## Ruddlesden-Popper Ba2SnO4 in I4/mmm
PET-OMAD-S (machine-learned potential) results
mean atomic volume: 16.3 Å^3/atom
experiment: volume 16.17 Å³/atom (diffraction)

## Nb1 S2 in R-3m, no. 166, +2.4% equibiaxial strain in (0001), other strain components zero
HSE12s results
density of states within about 0.2 eV of the Fermi energy: 0.598 states/eV per atom
mean carrier speed at the Fermi energy: 4.797 10⁵ m/s

## ordered PbZn0.5Hg0.5Te2 in P2/m, no. 10, at p = 3 GPa
HSE06 results
density of states within about 0.2 eV of the Fermi energy: 0.152 states/eV per atom

## As1 Cd4 In2 N8 P1 in Pm, no. 6
r2SCAN results
CBM effective mass: 0.14 m0

## HfPdCo in I4mm
BEEF-vdW results
density of states within about 0.2 eV of the Fermi energy: 0.739 states/eV per atom
mean carrier speed at the Fermi energy: 2.540 10⁵ m/s
electron spin polarization in an energy window around EF: -14.08 %
maximum site-projected spin moment: 1.163 μB

## Ca2 Hg1 O3 in P-3m1, no. 164
RPA@r²SCAN results
remark: doubtful: it includes the strain energy of another functional's geometry
ΔHf: -2.26 eV/atom

## Ag1 Sc1 Se2 in P42/m, no. 84
SevenNet-0 (machine-learned potential) results
ΔHf: -0.97 eV/atom

## Al3 As1 In4 P6 in R3m, no. 160
PET-OMat-S (machine-learned potential) results
wavenumber of the lowest-lying optical phonon at the Brillouin zone centre (negative if imaginary): 33.89 cm-1